{"compound": "BaCu₄Ge₂", "space_group": "No. 166", "method": "r2SCAN meta-GGA", "volume per atom [A^3/atom]": 18.0}
{"compound": "LiNbO3-type lithium tantalate", "method": "HSE06 hybrid DFT", "volume per atom [A^3/atom]": 10.5, "expt.": "volume 10.56 Å³/atom (diffraction)"}
{"compound": "barium tetragermanate-type BaSi₄O₉", "space_group": "No. 150", "method": "r2SCAN meta-GGA", "volume per atom [A^3/atom]": 11.7}
{"compound": "RbCuO", "space_group": "No. 139", "method": "r2SCAN meta-GGA", "volume per atom [A^3/atom]": 21.8, "expt.": "volume 22.04 Å³/atom (diffraction)"}
{"compound": "InAl₃₁N₃₂", "space_group": "No. 215", "method": "r2SCAN meta-GGA", "volume per atom [A^3/atom]": 10.6}
{"compound": "Cs2K5Au3", "space_group": "Cmc21", "method": "r²SCAN+rVV10", "volume per atom [A^3/atom]": 43.6}
{"compound": "Y₂Co₃Ru₃B₄", "space_group": "No. 191", "method": "r2SCAN meta-GGA", "volume per atom [A^3/atom]": 11.9}
{"compound": "Ruddlesden-Popper barium orthostannate", "method": "HSE06 hybrid DFT", "volume per atom [A^3/atom]": 16.3, "expt.": "volume 16.17 Å³/atom (diffraction)"}
{"compound": "Sr2N", "space_group": "R-3m", "method": "r²SCAN+rVV10", "volume per atom [A^3/atom]": 29.3}
{"compound": "Pr3NiSn2", "space_group": "Pnma", "method": "r2SCAN meta-GGA", "volume per atom [A^3/atom]": 28.6}
{"compound": "Sc₂Pt", "space_group": "No. 62", "method": "r2SCAN meta-GGA", "volume per atom [A^3/atom]": 20.4, "expt.": "volume 20.24 Å³/atom (diffraction)"}
{"compound": "strontium scandate", "space_group": "No. 62", "method": "r2SCAN meta-GGA", "volume per atom [A^3/atom]": 12.4}